Simulation summary

As measured, unstrained Ag3PS4 (Pmn21) has a band gap of 2.43 eV (powder, diffuse reflectance). Within SOGGA11, Ag₃PS₄ in P4̄3m (+1% biaxial strain in the (111) plane) is found to have a computed smallest valence-to-conduction band gap at the same k-point of 1.579 eV.
Within GGA-PBEsol, BaZrAs₂O₈ in P3̄m1 is found to have a frequency of the lowest Γ-point optical mode (negative values denote imaginary frequencies) of -52.62 cm⁻¹, an ε∞ (isotropic average) of 3.394, a n_avg (long-wavelength limit, mean over directions) of 1.842 and an optical birefringence (extraordinary minus ordinary) of -0.018.
Ti4Pt4Sn3Si in Amm2 was studied in GGA-PBEsol, where its computed smallest valence-to-conduction band gap at the same k-point equals 0.787 eV.
NbTi2C2N in P3m1 was studied in GGA-PBEsol, where its DOS within ~0.2 eV of EF equals 0.341 states/eV per atom, its polycrystalline shear modulus in the Voigt-Reuss-Hill approximation equals 198.1 GPa, its Hill-averaged Young's modulus equals 483.4 GPa, its elastic stiffness c11 equals 544.3 GPa, its elastic stiffness c12 equals 140.0 GPa and its elastic stiffness c13 equals 177.8 GPa.